Relaxed structures from a DFT study of Sb on W's site in WSe2 (P63/mmc)

They can include metastable forms and reference structures, such as a clean host or a free molecule. Learned potentials proposed many of the starting structures, and made any amorphous part.

A periodic cell (SbSe36W17, net moment 1 μB), relaxed in DD-RSH-CAM:
54
Lattice="9.9001 0 0 4.95 8.5737 0 0 0 13.1509" pbc="T T T"
Se 1.784 0.806 1.583
Se 4.943 0.939 1.578
Se 3.286 3.807 1.633
Se 6.602 3.808 1.647
Se 9.839 4.005 1.587
Se 4.945 6.67 1.646
Se 8.288 6.696 1.57
Se 11.529 6.676 1.583
Se 8.186 0.915 1.678
W 3.376 1.89 3.284
W 6.49 1.876 3.285
Sb 10.142 2.046 3.285
W 4.945 4.758 3.285
W 11.571 4.835 3.285
W 8.202 4.89 3.285
W 6.681 7.514 3.284
W 13.122 7.541 3.285
W 9.891 7.621 3.284
Se 8.186 0.914 4.891
Se 3.287 3.807 4.936
Se 6.602 3.807 4.922
Se 4.945 6.669 4.923
Se 1.786 0.805 4.985
Se 4.943 0.938 4.991
Se 9.839 4.003 4.983
Se 8.288 6.696 4.999
Se 11.53 6.676 4.986
Se 3.294 1.902 8.206
Se 6.596 1.9 8.203
Se 9.894 1.901 8.204
Se 4.944 4.759 8.204
Se 8.244 4.758 8.207
Se 11.545 4.758 8.205
Se 6.592 7.617 8.208
Se 9.896 7.619 8.208
Se 13.194 7.62 8.203
W 1.649 0.955 9.859
W 4.951 0.957 9.86
W 8.251 0.955 9.859
W 3.3 3.812 9.859
W 6.599 3.81 9.859
W 9.9 3.812 9.859
W 4.948 6.67 9.859
W 8.25 6.67 9.859
W 11.553 6.67 9.859
Se 3.293 1.902 11.514
Se 6.596 1.9 11.516
Se 9.894 1.902 11.515
Se 4.944 4.759 11.514
Se 8.242 4.759 11.511
Se 11.545 4.76 11.512
Se 6.593 7.618 11.512
Se 9.896 7.618 11.511
Se 13.194 7.62 11.515

A periodic cell (SbSe36W17, charge -2, net moment 1 μB), relaxed in DD-RSH-CAM:
54
Lattice="9.9001 0 0 4.95 8.5737 0 0 0 13.1509" pbc="T T T"
Se 1.816 0.84 1.56
Se 4.977 0.949 1.57
Se 8.169 0.905 1.627
Se 3.283 3.803 1.649
Se 9.888 4.018 1.563
Se 8.292 6.699 1.619
Se 11.557 6.702 1.583
Se 6.615 3.826 1.653
Se 4.968 6.667 1.653
W 3.405 1.868 3.287
W 6.511 1.894 3.286
Sb 10.057 1.997 3.287
W 4.943 4.754 3.287
W 8.246 4.85 3.287
W 11.564 4.866 3.287
W 6.666 7.569 3.288
W 9.93 7.646 3.287
W 13.156 7.551 3.289
Se 8.17 0.903 4.947
Se 3.283 3.804 4.926
Se 6.616 3.825 4.919
Se 4.969 6.666 4.924
Se 1.819 0.839 5.013
Se 4.978 0.948 5.003
Se 9.887 4.013 5.012
Se 8.293 6.698 4.956
Se 11.557 6.7 4.993
Se 3.316 1.914 8.207
Se 6.617 1.912 8.204
Se 9.915 1.915 8.204
Se 4.965 4.772 8.202
Se 8.264 4.771 8.207
Se 11.565 4.772 8.206
Se 6.612 7.627 8.207
Se 9.915 7.632 8.207
Se 13.216 7.633 8.203
W 1.671 0.966 9.862
W 4.972 0.969 9.864
W 8.272 0.967 9.863
W 3.321 3.825 9.863
W 6.618 3.823 9.862
W 9.92 3.825 9.864
W 4.968 6.68 9.864
W 8.269 6.682 9.863
W 11.573 6.683 9.861
Se 3.314 1.913 11.52
Se 6.618 1.913 11.523
Se 9.916 1.914 11.521
Se 4.965 4.771 11.523
Se 8.261 4.771 11.518
Se 11.566 4.773 11.519
Se 6.613 7.63 11.519
Se 9.916 7.629 11.518
Se 13.215 7.632 11.521

A periodic cell (SbSe36W17, charge -3), relaxed in DD-RSH-CAM:
54
Lattice="9.9001 0 0 4.95 8.5737 0 0 0 13.1509" pbc="T T T"
Se 8.091 0.86 1.514
Se 1.813 0.875 1.556
Se 4.975 0.949 1.574
Se 9.917 3.999 1.561
Se 8.282 6.692 1.628
Se 11.558 6.703 1.588
Se 3.289 3.806 1.65
Se 6.624 3.824 1.652
Se 4.971 6.677 1.656
W 3.406 1.871 3.286
W 6.518 1.892 3.283
Sb 9.868 1.886 3.291
W 4.945 4.755 3.287
W 8.264 4.83 3.286
W 11.567 4.865 3.286
W 6.659 7.594 3.288
W 9.929 7.646 3.287
W 13.157 7.56 3.29
Se 3.289 3.806 4.923
Se 6.625 3.823 4.916
Se 4.972 6.675 4.922
Se 8.282 6.691 4.946
Se 1.82 0.872 5.018
Se 4.979 0.947 4.997
Se 9.916 3.994 5.014
Se 11.557 6.698 4.987
Se 8.09 0.858 5.06
Se 3.314 1.912 8.204
Se 6.614 1.911 8.203
Se 9.913 1.915 8.202
Se 4.962 4.772 8.198
Se 8.262 4.77 8.204
Se 11.562 4.77 8.203
Se 6.608 7.624 8.203
Se 9.912 7.631 8.206
Se 13.215 7.631 8.201
W 1.669 0.963 9.86
W 4.969 0.969 9.865
W 8.27 0.966 9.862
W 3.32 3.823 9.863
W 6.614 3.821 9.86
W 9.918 3.825 9.865
W 4.966 6.676 9.865
W 8.265 6.68 9.863
W 11.572 6.68 9.86
Se 3.311 1.911 11.523
Se 6.617 1.912 11.524
Se 9.915 1.912 11.523
Se 4.965 4.769 11.528
Se 8.257 4.769 11.521
Se 11.565 4.772 11.521
Se 6.611 7.628 11.522
Se 9.914 7.627 11.52
Se 13.213 7.63 11.522

A periodic cell (SbSe36W17, charge +1, net moment 2 μB), relaxed in DD-RSH-CAM with forces of up to 0.12 eV/Å left:
54
Lattice="9.9001 0 0 4.95 8.5737 0 0 0 13.1509" pbc="T T T"
Se 1.773 0.841 1.623
Se 4.96 0.913 1.555
Se 8.137 0.87 1.636
Se 6.602 3.797 1.648
Se 9.881 3.959 1.621
Se 4.95 6.649 1.645
Se 8.284 6.679 1.568
Se 11.529 6.682 1.558
Se 3.267 3.779 1.66
W 3.431 1.834 3.288
W 6.471 1.861 3.288
Sb 9.933 1.919 3.288
W 4.94 4.74 3.288
W 8.205 4.874 3.288
W 11.567 4.892 3.287
W 6.679 7.503 3.288
W 13.116 7.506 3.288
W 9.912 7.618 3.288
Se 8.136 0.869 4.94
Se 3.267 3.779 4.915
Se 6.602 3.797 4.927
Se 4.95 6.648 4.93
Se 1.774 0.84 4.953
Se 4.96 0.911 5.02
Se 9.881 3.958 4.954
Se 8.285 6.678 5.008
Se 11.53 6.68 5.017
Se 3.298 1.889 8.212
Se 6.599 1.889 8.211
Se 9.899 1.889 8.209
Se 4.947 4.746 8.21
Se 8.247 4.746 8.212
Se 11.548 4.746 8.211
Se 6.596 7.605 8.214
Se 9.899 7.607 8.217
Se 13.199 7.607 8.212
W 1.65 0.941 9.864
W 4.951 0.944 9.863
W 8.252 0.941 9.863
W 3.3 3.798 9.863
W 6.599 3.798 9.863
W 9.901 3.798 9.863
W 4.95 6.654 9.863
W 8.249 6.655 9.863
W 11.554 6.655 9.863
Se 3.297 1.89 11.516
Se 6.6 1.89 11.515
Se 9.898 1.891 11.517
Se 4.946 4.747 11.516
Se 8.247 4.747 11.512
Se 11.547 4.748 11.514
Se 6.596 7.606 11.514
Se 9.899 7.606 11.509
Se 13.199 7.607 11.514

A periodic cell (SbSe36W17, charge -1, net moment 2 μB), relaxed in DD-RSH-CAM:
54
Lattice="9.9001 0 0 4.95 8.5737 0 0 0 13.1509" pbc="T T T"
Se 1.799 0.824 1.553
Se 4.944 0.94 1.584
Se 8.137 0.887 1.619
Se 3.288 3.808 1.638
Se 6.61 3.808 1.649
Se 9.863 4.008 1.557
Se 8.283 6.693 1.583
Se 11.531 6.677 1.59
Se 4.949 6.678 1.651
W 3.37 1.889 3.285
W 6.495 1.881 3.284
Sb 10.079 2.011 3.285
W 4.946 4.759 3.285
W 11.566 4.831 3.285
W 8.223 4.875 3.285
W 6.681 7.54 3.285
W 13.126 7.545 3.286
W 9.897 7.625 3.285
Se 3.288 3.807 4.932
Se 6.61 3.807 4.92
Se 4.949 6.677 4.921
Se 1.801 0.823 5.016
Se 4.945 0.939 4.985
Se 8.137 0.886 4.951
Se 9.863 4.006 5.014
Se 8.284 6.692 4.987
Se 11.532 6.676 4.98
Se 3.296 1.903 8.204
Se 6.597 1.901 8.202
Se 9.896 1.903 8.201
Se 4.946 4.761 8.2
Se 8.245 4.76 8.205
Se 11.546 4.76 8.203
Se 6.593 7.617 8.205
Se 9.896 7.62 8.206
Se 13.196 7.621 8.201
W 1.65 0.955 9.859
W 4.952 0.957 9.86
W 8.252 0.955 9.859
W 3.302 3.813 9.859
W 6.599 3.811 9.858
W 9.901 3.812 9.859
W 4.949 6.669 9.86
W 8.25 6.67 9.859
W 11.553 6.67 9.858
Se 3.295 1.903 11.515
Se 6.598 1.901 11.517
Se 9.896 1.902 11.517
Se 4.946 4.76 11.517
Se 8.243 4.759 11.512
Se 11.547 4.761 11.513
Se 6.594 7.618 11.513
Se 9.898 7.618 11.512
Se 13.196 7.62 11.516

A periodic cell (SbSe36W17, charge -1), relaxed in DD-RSH-CAM:
54
Lattice="9.9001 0 0 4.95 8.5737 0 0 0 13.1509" pbc="T T T"
Se 1.786 0.815 1.587
Se 4.953 0.94 1.565
Se 3.267 3.796 1.637
Se 9.85 4.007 1.586
Se 4.948 6.654 1.649
Se 8.282 6.692 1.602
Se 11.536 6.686 1.575
Se 8.199 0.923 1.688
Se 6.593 3.817 1.651
W 3.386 1.869 3.284
W 6.493 1.877 3.284
Sb 10.109 2.032 3.284
W 4.926 4.745 3.285
W 8.217 4.859 3.285
W 11.556 4.853 3.284
W 6.659 7.541 3.284
W 13.13 7.545 3.285
W 9.904 7.631 3.285
Se 8.2 0.921 4.882
Se 3.267 3.796 4.932
Se 6.593 3.816 4.917
Se 4.949 6.654 4.921
Se 1.788 0.814 4.981
Se 4.953 0.939 5.004
Se 9.85 4.003 4.984
Se 8.282 6.692 4.967
Se 11.537 6.686 4.995
Se 3.296 1.902 8.205
Se 6.597 1.9 8.202
Se 9.895 1.902 8.203
Se 4.945 4.76 8.203
Se 8.244 4.759 8.205
Se 11.545 4.759 8.205
Se 6.593 7.616 8.206
Se 9.896 7.62 8.206
Se 13.196 7.62 8.201
W 1.65 0.954 9.859
W 4.952 0.956 9.86
W 8.251 0.955 9.859
W 3.3 3.812 9.859
W 6.599 3.81 9.859
W 9.9 3.812 9.86
W 4.948 6.669 9.859
W 8.25 6.67 9.859
W 11.553 6.671 9.859
Se 3.294 1.902 11.514
Se 6.598 1.901 11.518
Se 9.895 1.902 11.516
Se 4.945 4.76 11.516
Se 8.243 4.76 11.513
Se 11.546 4.761 11.514
Se 6.594 7.618 11.514
Se 9.897 7.618 11.513
Se 13.195 7.621 11.517

A periodic cell (SbSe36W17, net moment 3 μB), relaxed in DD-RSH-CAM:
54
Lattice="9.9001 0 0 4.95 8.5737 0 0 0 13.1509" pbc="T T T"
Se 1.8 0.853 1.585
Se 4.964 0.931 1.561
Se 8.111 0.871 1.585
Se 6.611 3.813 1.648
Se 9.89 4 1.585
Se 4.955 6.672 1.646
Se 8.284 6.695 1.574
Se 11.535 6.7 1.566
Se 3.274 3.798 1.656
W 3.417 1.853 3.285
W 6.487 1.877 3.284
Sb 9.923 1.928 3.284
W 4.94 4.754 3.285
W 8.218 4.879 3.285
W 11.563 4.893 3.284
W 6.676 7.534 3.284
W 13.126 7.536 3.285
W 9.913 7.635 3.285
Se 3.274 3.798 4.913
Se 6.612 3.813 4.92
Se 4.956 6.671 4.924
Se 1.801 0.852 4.982
Se 4.965 0.93 5.008
Se 8.112 0.871 4.983
Se 9.89 3.998 4.984
Se 8.285 6.694 4.995
Se 11.535 6.699 5.004
Se 3.298 1.904 8.206
Se 6.599 1.904 8.206
Se 9.899 1.904 8.203
Se 4.947 4.761 8.203
Se 8.247 4.761 8.206
Se 11.549 4.761 8.205
Se 6.596 7.619 8.207
Se 9.898 7.622 8.209
Se 13.2 7.621 8.205
W 1.653 0.957 9.859
W 4.955 0.959 9.86
W 8.256 0.958 9.859
W 3.305 3.815 9.859
W 6.602 3.815 9.859
W 9.904 3.814 9.859
W 4.954 6.67 9.86
W 8.253 6.672 9.859
W 11.556 6.672 9.858
Se 3.298 1.904 11.514
Se 6.6 1.904 11.514
Se 9.899 1.904 11.515
Se 4.948 4.761 11.516
Se 8.247 4.761 11.511
Se 11.549 4.762 11.512
Se 6.597 7.619 11.512
Se 9.9 7.619 11.51
Se 13.199 7.62 11.513

A periodic cell (SbSe36W17, net moment 1 μB), relaxed in DD-RSH-CAM with forces of up to 0.20 eV/Å left:
54
Lattice="9.9001 0 0 4.95 8.5737 0 0 0 13.1509" pbc="T T T"
Se 1.771 0.844 1.607
Se 4.942 0.94 1.58
Se 3.301 3.818 1.63
Se 6.604 3.819 1.639
Se 9.865 3.968 1.608
Se 4.955 6.677 1.645
Se 8.29 6.69 1.565
Se 11.524 6.672 1.578
Se 8.161 0.897 1.656
W 3.383 1.911 3.284
W 6.485 1.894 3.284
Sb 10.013 1.979 3.285
W 4.954 4.766 3.284
W 11.588 4.837 3.284
W 8.207 4.885 3.284
W 6.696 7.523 3.284
W 13.118 7.526 3.284
W 9.887 7.613 3.284
Se 8.161 0.895 4.912
Se 3.301 3.817 4.938
Se 6.604 3.818 4.928
Se 4.956 6.676 4.924
Se 1.773 0.842 4.961
Se 4.942 0.939 4.987
Se 9.866 3.967 4.961
Se 8.29 6.69 5.003
Se 11.525 6.672 4.99
Se 3.296 1.903 8.206
Se 6.599 1.902 8.204
Se 9.896 1.903 8.204
Se 4.947 4.761 8.206
Se 8.248 4.759 8.207
Se 11.546 4.759 8.206
Se 6.595 7.62 8.207
Se 9.899 7.621 8.21
Se 13.197 7.621 8.205
W 1.651 0.956 9.86
W 4.953 0.959 9.86
W 8.253 0.956 9.86
W 3.301 3.813 9.86
W 6.602 3.812 9.859
W 9.902 3.812 9.86
W 4.951 6.671 9.86
W 8.252 6.671 9.86
W 11.555 6.67 9.86
Se 3.295 1.903 11.514
Se 6.599 1.902 11.515
Se 9.896 1.903 11.515
Se 4.947 4.761 11.514
Se 8.247 4.76 11.512
Se 11.546 4.76 11.513
Se 6.596 7.62 11.513
Se 9.899 7.62 11.51
Se 13.197 7.621 11.515
